{"compound": "CsCl-type ruthenium monoaluminide", "system": "(110) slab, slab thickness = 6.3 Å", "method": "DFT (PBEsol)", "average nearest-neighbour interatomic distance [angstrom]": 2.561, "extent of the slab's atomic coordinates along the surface normal [angstrom]": 4.189, "shortest interatomic distance [angstrom]": 2.552}
{"compound": "rhombohedral bismuth iron oxide", "system": "point defect Fe_Bi[0], 30-atom host supercell", "method": "DFT (PBE)", "total spin moment m_s of the cell [μ_B]": 5, "largest atomic spin magnetic moment [μ_B]": 3.641}
{"compound": "NiAs-type chromium(II) telluride", "space_group": "P63/mmc", "system": "(11-20) slab, slab thickness = 6.0 Å", "method": "DFT (PBEsol)", "work function Φ [eV]": 4.31}
{"compound": "GaSb", "system": "(10-10) film, about 11 Å thick, with P for the outermost Sb", "method": "PBEsol+D3(BJ)", "E_vac − E_CBM [eV]": 4.48}
{"compound": "GeSiO4", "space_group": "Cmmm", "system": "(010) surface, 15.3 Å film", "method": "HSE06@PBE", "ionization potential [eV]": 9.02}
{"compound": "η2-CuAl", "system": "point defect In_Al (next to 6 Al and 6 Cu), 1 of 15 replaced", "method": "DFT (PBEsol)", "density of states N(E) averaged over approximately E_F ± 0.4 eV [states/eV per atom]": 0.196}
{"compound": "β-disodium disulfide", "measured": "formation enthalpy -398 kJ/mol for Na2S2 (powder, 298.15 K, experimental value quoted from the National Bureau of Standards tables)", "method": "DFT (PBE)", "remark": "doubtful: it includes the strain energy of another functional's geometry", "formation energy [eV per atom]": -0.90}
{"compound": "A15 PbNb3", "system": "point defect Ga_Pb, 1 of 8 replaced", "method": "DFT (r2SCAN)", "substitutional energy [eV]": -0.98}
{"compound": "AlCu2Co2", "space_group": "I4/mmm", "system": "(001) slab, slab thickness = 21.9 Å", "method": "DFT (PBEsol)", "density of states N(E) averaged over approximately E_F ± 0.2 eV [states/eV per atom]": 1.144, "spin polarisation in the vicinity of the Fermi level [%]": -68.02, "largest atomic spin magnetic moment [μ_B]": 0.862}
{"compound": "hexagonal close-packed rhenium", "system": "(11-20) slab, slab thickness = 6.9 Å", "method": "DFT (PBEsol)", "density of states N(E) averaged over approximately E_F ± 0.2 eV [states/eV per atom]": 0.906}
{"compound": "InAgTi2", "space_group": "P4mm", "system": "(110) slab, slab thickness = 4.6 Å", "method": "DFT (LDA)", "surface energy [J/m²]": 1.39}
{"compound": "MoSeTe", "space_group": "P3m1", "system": "2D form, thickness of 4 layers", "method": "rev-vdW-DF2", "remark": "doubtful", "work function Φ [eV]": 4.35}
{"compound": "BiNi4As3P4", "space_group": "P1", "method": "DFT (PBEsol)", "density of states N(E) averaged over approximately E_F ± 0.4 eV [states/eV per atom]": 0.313, "alloy formation enthalpy from the Pca21 parent compounds NiAsP and NiBiP [meV atom⁻¹]": 37.33}
{"compound": "Sn2SiGe3", "space_group": "P3m1", "system": "(11-20) slab, hydrogen-terminated film, 4.2 Å thick", "method": "DFT (PBEsol)", "ionization potential [eV]": 4.94}
{"compound": "NbLuS6", "space_group": "Pm", "system": "2D form, 1 monolayer", "method": "PBE+D3(BJ)", "average nearest-neighbour interatomic distance [angstrom]": 2.308, "out-of-plane distance between the outermost atoms [angstrom]": 6.173, "unit cell dimension a [angstrom]": 3.443, "lattice constant b [angstrom]": 5.066}
{"compound": "magnesium monoxide", "system": "(001) slab, slab thickness = 12.7 Å", "measured": "surface energy 1.2 J/m² ((001) face, extrapolated to 0 K, cleavage or contact angle)", "method": "DFT (LDA)", "remark": "doubtful: it includes the strain energy of another functional's geometry", "surface energy [J/m²]": 1.24}